DFT results

- K2LiMnH6 (space group No. 164): r2SCAN+rVV10 mean atomic volume 13.1 Å3/atom
- Mg2ZnAs2 (space group No. 72), -3% uniaxial strain along [001]: TM mean atomic volume 19.0 Å3/atom
- BaHfSe3 (space group No. 194): DFT-LDA calculated band gap Eg 0.00 eV
- TcCuF6 (space group R-3): PET-MAD-S 1.6 (machine-learned potential) lowest Γ-point phonon frequency excluding acoustic modes (imaginary reported as negative) 108.8 1/cm
- Zr5Cu3 (space group No. 123), +1.5% biaxial strain in the (001) plane, other dimensions held: r2SCAN meta-GGA mean nearest-neighbour (NN) spacing 2.869 Å, d_min(Zr–first shell) 2.836 Å, longest Zr–neighbour distance in the first coordination sphere 3.475 Å
- ilmenite-type ZnGeO3 (space group R-3), +2.25% shear strain between [0001] and [1-100]: r2SCAN meta-GGA (remark: doubtful) hole eff. mass (directional harmonic avg.) 2.249 mₑ
- Fe7Ni (space group No. 47): DFT-LDA average DOS within approximately ±0.2 eV of the Fermi level 1.262 states/eV per atom, spin polarization near the Fermi level -13.84 %, highest spin moment of any atom 2.526 μB
- rocksaline MgMoN2: DFT-LDA electron effective mass 0.60 mₑ
- Mn2Hf2CSi2 (space group No. 139), no spin: HSE06 hybrid DFT (remark: doubtful: it includes the strain energy of another functional's geometry) total energy relative to the ferromagnetically initialized calculation 510.9 meV per Mn atom
- tetragonal SiS2 (space group No. 122): PBEsol+D3(BJ) mean atomic volume 20.2 Å3/atom; vs experiment: volume 21.34 Å³/atom (diffraction)
- Ti2ZrRuN4 (space group No. 187): LAK calculated band gap Eg 0.00 eV
- K2PdHg2Cl8 (space group No. 12), -1.5% biaxial strain in the (100) plane: HSE06 hybrid DFT mean atomic volume 28.6 Å3/atom
- Li3PdGa2Al3 (space group P-62m): optB88-vdW mean atomic volume 15.9 Å3/atom
- Fe2InO (space group No. 141): DFT (PBEsol) (remark: not the ground state) average DOS within approximately ±0.2 eV of the Fermi level 1.113 states/eV per atom, highest spin moment of any atom 2.122 μB
- A15 V3Au (space group No. 223): DFT-LDA average DOS within approximately ±0.2 eV of the Fermi level 1.805 states/eV per atom
- Hf2ZrTiO8 (space group Pm): DFT (PBEsol) hole eff. mass (directional harmonic avg.) 2.660 mₑ